DFT results

K6LaSb3 in C2/m
functional: r²SCAN+rVV10
mean atomic volume: 40.7 Å3/atom

CaSi(OH)6 in R3
functional: r²SCAN+rVV10
net magnetization: 0.00 μB/atom

yttrium germanide (Y3Ge2) in P4/mbm
functional: r²SCAN
net magnetization: 0.13 μB/atom

AgI (silver(I) iodide) in P6_3/mmc
functional: HSE06
calculated minimum vertical gap between the valence and conduction bands: 2.11 eV
experiment: AgI (P63mc): band gap = 2.8 eV

Zn2Si2BN5 in P2_1, compare: mixture
functional: LDA
volume in the local-density approximation: 9.00 Å3/atom
LDA formation energy: -1.070 eV/atom

EuAc3O4Se2 in P3m1
functional: r²SCAN
remark: the magnetic order is undecided
net magnetization: 0.60 μB/atom

KAsO2 (potassium metaarsenite) in Cc
functional: the learned potential PET-MAD, at its own relaxed structure and not DFT's
equilibrium volume predicted by a machine-learned interatomic potential: 18.47 Å3/atom
MLIP formation energy of the MLIP-relaxed structure: -1.598 eV/atom
energy above hull after MLIP-only relaxation: 73 meV per atom

Ba2SiO4 (dibarium silicate) in P-3m1
functional: r²SCAN
ρ: 5.09 g cm⁻³
ΔE vs. competing phases: 99 meV per atom
E_coh: 6.04 eV/atom
experiment: Ba2SiO4 (Pnma): density = 5.4 g/cm³

CaNi(TeO3)2 in P-1
functional: r²SCAN+U
net magnetization: 0.00 μB/atom

intermetallic CrMnRuIn in F-43m
functional: r²SCAN
maximum on-site magnetic moment: 3.80 μ_B
saturation magnetization: 0.04 T
absolute spin polarisation at the Fermi level: 64 %
min(E_non-FM) − EFM: -433 meV per magnetic atom

BaRh2AsP in P4/nmm
functional: r²SCAN
ρ: 7.24 g cm⁻³
E_coh: 4.85 eV/atom
DOS at the Fermi level: 0.67 per eV per atom

Li2ZnSiO4 (lithium zinc orthosilicate) in Pc
functional: HSE06
calculated electronic band gap: 5.93 eV